Simulation summary

compound & symmetry & case & theory & remark & result & experiment \\
\hline
RhSr2N & P4/mmm, #123 & - & r2SCAN+rVV10 & - & worst-axis resistivity scaling figure of merit ρ0 × λ 69.8 ×10⁻¹⁶ Ω m² & - \\
AgLaCa & I4mm, #107 & - & r2SCAN & - & atomization energy per atom 3.11 eV atom⁻¹; D(EF) 0.78 per eV per atom; bare electronic specific heat coefficient γ 5.55 mJ/(mol K²); D_calc 5.02 g/cm^3 & - \\
BaSn2O4H2 & P2_1/m, #11 & chlorine at the oxygen position (Cl_O), Wyckoff position 2e at (0.53, 0.25, 0.36), chemical potentials fixed by the host's decomposition products & r2SCAN+rVV10 with HSE06 band edges & - & charge-state +1 formation energy (EF at the VB maximum) 0.11 eV & - \\
altaite (PbTe) & - & antisite lead on the tellurium sublattice (Pb_Te) & HSE06 & - & (1-/2-) thermodynamic transition level above the valence band edge 0.53 eV; (1-/2-) thermodynamic transition level below the conduction band edge 0.62 eV & - \\
hexagonal AuSn(10-11)/tetragonal BaHfN2(001) & - & - & r2SCAN+rVV10 & - & interface dipole potential 2.55 eV & - \\
TlAu2Li5 & I4/mmm, #139 & - & r2SCAN & - & Vzz(Au) 7.26 ×10²¹ V/m²; EFG asymmetry parameter η at the Au site 0.00; absolute value of eQV_zz/h at the gold nucleus 96.0 MHz; highest NQR transition frequency for Au 48.0 MHz & - \\
Rh3Ni3Fe2 & Pmmm, #47 & - & r2SCAN+SOC & - & mL(Fe) with spins along the c direction 0.054 μ_B; orbital contribution to the Fe magnetic moment with spins oriented along the a axis 0.056 μ_B & - \\
scheelite-type NbDyO4 & - & vanadium at the niobium position & r2SCAN with HSE06 band edges & further charges may be stable; 4f levels left out & (2+/0) thermodynamic transition level above the valence band edge 0.67 eV; (2+/0) thermodynamic transition level below the conduction band edge 4.79 eV; (0/1-) thermodynamic transition level above the valence band edge 3.91 eV; (0/1-) thermodynamic transition level below the conduction band edge 1.54 eV; (1-/2-) thermodynamic transition level above the valence band edge 4.20 eV; (1-/2-) thermodynamic transition level below the conduction band edge 1.26 eV & - \\
P-4m2 CdZnTe2(112) [zincblende (110)] on P42/mnm FeGa3(101) & - & - & r2SCAN+rVV10 with HSE06 band edges & - & hole barrier from CdZnTe2 into FeGa3 -0.09 eV; electron barrier from FeGa3 into CdZnTe2 0.54 eV & - \\
ThOSe & P4/nmm, #129 & geometry: r2SCAN & G0W0 from r2SCAN & - & calculated band-gap energy 1.97 eV & band gap = 1.65 eV (single crystal, single-crystal optical absorption) \\
Pt3Ca2Ge & R-3m, #166 & - & r2SCAN & - & Vzz(Ge) 0.51 ×10²¹ V/m²; absolute value of eQV_zz/h at the germanium nucleus 2.40 MHz; highest NQR transition frequency for Ge 0.400 MHz & - \\
Pt12MgB4 & Im-3, #204 & - & r2SCAN & - & Vzz(Pt) -6.49 ×10²¹ V/m²; EFG asymmetry parameter η at the Pt site 0.64; absolute value of eQV_zz/h at the boron nucleus 0.065 MHz & - \\
WO3 & P-42_1m, #113 & chlorine at the oxygen position (Cl_O), Wyckoff 4e, x = 0.24, y = 0.74, z = 0.51 & r2SCAN with HSE06 band edges & further charges may be stable; The perfect crystal gains by a distortion that a defect or a carrier set off in another calculation, so it is probably unstable at 0 K, and these numbers are for the undistorted form & (1+/0) thermodynamic transition level above the valence band edge 2.47 eV & - \\
Zn8PdIr2 & Immm, #71 & 193Ir Mössbauer spectrum & r2SCAN & - & Ir Mössbauer ΔEQ 2.56 mm/s; Vzz(Ir) 15.5 ×10²¹ V/m²; EFG asymmetry parameter η at the Ir site 0.65 & - \\
PtNi3 & C2/m, #12 & - & r2SCAN & - & Vzz(Pt) -6.56 ×10²¹ V/m²; EFG asymmetry parameter η at the Pt site 0.39 & - \\
Hf3Ba4S10 & I4/mmm, #139 & - & r2SCAN+SOC & The undoped crystal's own electrons and holes change the coefficient by 10 μV/K or more up to 10¹⁹ per cm³ at 900 K, and the second set's often at heavier doping and lower temperature too. Those values hang on the gap, and on giving electrons and holes the same relaxation time. r2SCAN usually makes a gap too narrow. HSE06 gives these bands a gap of 1.43 eV & intrinsic σ/τ along c at 600 K 4.7e-05 ×10¹⁸ per Ω m s; intrinsic σ/τ along c at 900 K 0.0013 ×10¹⁸ per Ω m s & - \\
MgAg2Cl6 & P2_1/c, #14 & - & r2SCAN+rVV10 shifted to the HSE06 gap & - & refractive index n (λ = 589 nm) 1.77 & - \\
Cu2PtPd8 & C2/m, #12 & - & r2SCAN & - & Vzz(Pt) 4.89 ×10²¹ V/m²; EFG asymmetry parameter η at the Pt site 0.30 & - \\
AlWB MAB phase & - & - & r2SCAN & - & lowest of the three principal unscreened plasma energies 2.19 eV; energy of the lowest-lying plasmon 22.29 eV; bandwidth of hyperbolic dispersion 0.08 eV & - \\
orthorhombic ZrCaO3 & - & holes & r2SCAN+SOC & - & maximum PF/τ at 300 K 21 ×10¹⁰ W/(m K² s) & - \\
CrTlLi2F6 & C2/c, #15 & - & r2SCAN+SOC & - & orbital moment of Cr with magnetisation in the [−0.83 0 1] direction -0.026 μ_B; orbital moment of Cr with magnetisation in the [0.64 0 1] direction -0.025 μ_B & - \\
Ti2HfTe4 & C2/m, #12 & - & r2SCAN+SOC & - & orbital moment of Hf with magnetisation in the [−0.09 0 1] direction -0.024 μ_B; orbital moment of Ti with magnetisation in the [−0.09 0 1] direction -0.010 μ_B; Hf orbital magnetic moment (spin quantization axis along b) -0.028 μ_B & - \\
La3Ir2O & C2/c & - & r2SCAN & - & Vzz(Ir) -33.2 ×10²¹ V/m²; EFG asymmetry parameter η at the Ir site 0.26; absolute value of eQV_zz/h at the iridium nucleus 655 MHz; highest NQR transition frequency for Ir 331 MHz & - \\
Bi2Ba5O10 & Cc, #9 & holes & r2SCAN+SOC & The holes are so heavy that they may hop rather than move in bands, which the calculation assumes & absolute Seebeck coefficient S(T = 300 K) at doping level N = 1e+18 cm⁻³ 765 μV/K; absolute Seebeck coefficient S(T = 300 K) at doping level N = 1e+19 cm⁻³ 567 μV/K; absolute Seebeck coefficient S(T = 300 K) at doping level N = 1e+20 cm⁻³ 368 μV/K; absolute Seebeck coefficient S(T = 300 K) at doping level N = 1e+21 cm⁻³ 165 μV/K & - \\